Simulation summary

compound, symmetry, system, theory, result, measured
cubic LiNbMnAl, No. 216, -, r2SCAN meta-GGA, bulk modulus B0 93 GPa, -
trigonal Ra2Ba4Au3Sb3, No. 164, -, DD-r2SCANH with spin-orbit coupling, theoretical band gap 1.09 eV, -
orthorhombic Ti3MnC4, No. 65, -, r2SCAN meta-GGA, V/N 9.8 Å^3/atom, -
monoclinic SbTe2, No. 12, NSP calculation, r2SCAN+rVV10, D_calc 6.61 g/cm^3; cohesive energy per atom 2.65 eV per atom; density of states at the Fermi level 0.56 per eV per atom, -
RbKAuBi, Pnma, -, r2SCAN+rVV10, E_f -0.49 eV per atom, -
cubic VRu8Si7, No. 221, -, r2SCAN meta-GGA, Ru d-band centre (occupied states only) -3.68 eV, -
tetragonal Mn2CoAl, No. 136, -, r2SCAN meta-GGA, magnetization M 0.00 Bohr magnetons per atom, "Mn2CoAl (F-43m): saturation moment per atom = 0.4875 μB (polycrystal, 5 K, SQUID)"
Zr6AlGe, P21/m, -, r2SCAN meta-GGA, D_calc 6.30 g/cm^3; energy relative to competing phases 117 meV/atom; cohesive energy per atom 5.54 eV per atom; density of states at the Fermi level 0.88 per eV per atom, -
trigonal Ni2Pd3, No. 164, "double counting: fixed, bands: r2scan, kelvin: 600", "r2SCAN+DMFT at 600 K with a fixed double counting, paramagnetic", DMFT gap in the paramagnetic phase 0.0 eV; largest long-lived local moment along one axis in paramagnetic DMFT 0.53 μ_B; highest DMFT-calculated instantaneous local moment along the quantization axis 1.06 μ_B, -
Mn13Pd7Ga, Imm2, -, r2SCAN meta-GGA, bulk modulus B0 116 GPa, -
CuAu-type NaBi, -, (111) surface, r2SCAN+rVV10, surface energy γ 0.46 J/m2, -
RbFe4Sb12, Im-3, -, r2SCAN meta-GGA, E_f -0.02 eV per atom, -
cubic LaLuMg2, No. 225, -, r2SCAN meta-GGA, D_calc 5.27 g/cm^3; cohesive energy per atom 3.00 eV per atom; density of states at the Fermi level 1.04 per eV per atom, -
tetragonal strontium difluoride, No. 129, -, r2SCAN meta-GGA, bulk modulus B0 69 GPa, SrF2 (Fm-3m): bulk modulus = 74 GPa
Si4C4HCl, P3m1, -, r2SCAN meta-GGA, D_calc 2.86 g/cm^3; energy relative to competing phases 52 meV/atom; cohesive energy per atom 5.67 eV per atom, -
rhombohedral Y2ZnAs2Se, No. 166, -, r2SCAN+rVV10, magnetization M 0.00 Bohr magnetons per atom, -
rhombohedral Na2CoAlO4, No. 166, -, HSE06 hybrid DFT, theoretical band gap 4.38 eV, -
CaVC, Cmme, -, r2SCAN meta-GGA, V/N 20.6 Å^3/atom, -
rhombohedral CrSiO4(TeO3), No. 166, -, r2SCAN+rVV10, magnetization 0.00 T, -
monoclinic V2NiCu, No. 11, -, r2SCAN meta-GGA, maximum local moment m_max 1.54 μ_B; ferromagnetic stabilization energy relative to the lowest competing magnetic order -13 meV per magnetic atom, -
hexagonal Co3Ni4B3, No. 186, -, r2SCAN meta-GGA, magnetization M 0.41 Bohr magnetons per atom, -
tetragonal Mn3Fe4Co, No. 139, -, r2SCAN meta-GGA, V/N 12.0 Å^3/atom, -
HfSnMoTe6, P-1, -, r2SCAN+rVV10, V/N 29.7 Å^3/atom, -
tetragonal magnesium bismuthate, No. 136, -, r2SCAN meta-GGA, E_f -1.39 eV per atom, -